Simulation summary

* CoO2, sheet: DFT (LDA) (remark: doubtful: the smearing may have much effect on the result) spin polarization P close to the Fermi level -61.29 %, maximum site-projected spin moment 0.700 μ_B
* Li2O (Fm-3m): PBE+D4 c44 59.26 GPa, Poisson's ratio νH in the Hill approximation 0.162, polycrystalline longitudinal sound velocity 9.315 km/s, polycrystalline shear wave velocity 5.915 km/s, Debye temperature ΘD from the average sound velocity 964.8 K [expt.: C44 59 GPa (300 K, inelastic neutron scattering)]
* WMoO₆ (P2₁, No. 4): PBE0@PBE computed VBM–CBM gap 3.5 eV
* YLuTa2O8 (P2), +2.4% biaxial strain in the (010) plane: DFT-r2SCAN volume per atom 12 Å³ per atom
* L10 MnPd (P4/mmm, No. 123): DFT-PBEsol maximum site-projected spin moment 3.793 μ_B [expt.: MnPd (CuAuI type, P4/mmm): ordered moment 4.4 μB (for Mn, 298 K, neutron diffraction)]
* GeSb₂Te₄, two-dimensional structure, at the lattice parameters of SnSb₂Te₄: HSE06@PBE computed VBM–CBM gap 1.0 eV
* beta-GaSe (P63/mmc): r2SCAN+D3(BJ)-ATM enthalpy of formation -0.7 eV/atom [expt.: GaSe (phase not stated): formation enthalpy -158.99 kJ/mol (298 K)]
* Ag₂S (Pn3̄m, No. 224): DFT-PBE modulus of rigidity (Hill average) 1.07 GPa, Young's modulus E in the Hill approximation 3.18 GPa, c11 44.17 GPa, c12 41.84 GPa, c44 1.01 GPa
* rock-salt CsH (Fm3̄m, No. 225): DFT-HSE06 computed VBM–CBM gap 2.8 eV [expt.: band gap 4.4 eV (at zero pressure)]
* Ni₄GeSi₃ (R3, No. 146): SevenNet-0 (machine-learned potential) volume per atom 12 Å³ per atom
* ZnCdO2 (P4/mmm): PET-OMat-S (machine-learned potential) modulus of rigidity (Hill average) 47.76 GPa, Young's modulus E in the Hill approximation 128.4 GPa, c11 204.1 GPa, c12 93.13 GPa, c13 111.7 GPa, c33 193.8 GPa
* Ga₄SeS₃ (P3m1, No. 156): PET-OMAD-S+D3(BJ) (machine-learned potential) volume per atom 21 Å³ per atom
* WMoSeTe₃ (P3m1, No. 156), -3% biaxial strain in (0001), no Poisson relaxation: rev-vdW-DF2 computed VBM–CBM gap 0.6 eV
* zinc-blende CdO: DFT (LDA) bulk modulus K 118 GPa [expt.: CdO (Fm-3m): bulk modulus 140 GPa]
* PtNiGeSi (Pmn2₁, No. 31), [010] axis strained uniaxially by +1.5%: DFT (LDA) computed VBM–CBM gap 0.0 eV
* MoSnPt₂S₈ (C2/m, No. 12): DFT-PBEsol magnetic moment 0.1 μB/atom
* HfPtSe₃Te (P3m1, No. 156), +2% biaxial strain in (0001), no Poisson relaxation: PBE+D3(BJ) mean NN distance 2.649 Å, minimum first-shell distance around Te 2.639 Å, longest Te–neighbour distance in the first coordination sphere 2.639 Å
* Ca3O2Se (P-3m1): LDA (VWN) conduction-band effective mass 0.48 m0
* VGe₂Sb (R3m, No. 160): DFT-r2SCAN DOS within ~0.2 eV of EF 0.757 states/eV per atom, avg. Fermi velocity vF 2.472 10⁵ m/s
* ReSTe (P-6m2): PBE+D3(BJ) volume per atom 20 Å³ per atom [expt.: ReSTe (F-43m): volume 21.19 Å³/atom (diffraction)]
* chalcopyrite ZnSnP₂ (I4̄2d, No. 122), [001] axis strained uniaxially by +1.5%: SevenNet-0 (machine-learned potential) E(ε) − E(0) 0.888 meV atom⁻¹, uniaxial stress (tension positive) 0.816 GPa
* Ta₂MoVC₄ (R3̄m, No. 166), (0001) in-plane biaxial strain of +0.5%: PET-OMAD-S (machine-learned potential) volume per atom 10 Å³ per atom
* PbGeS₂Se₂, two-dimensional structure: DFT (LDA) workfunction 6.1 eV
* SrPbSn₂O₆ (Pmm2, No. 25): PBE+U volume per atom 14 Å³ per atom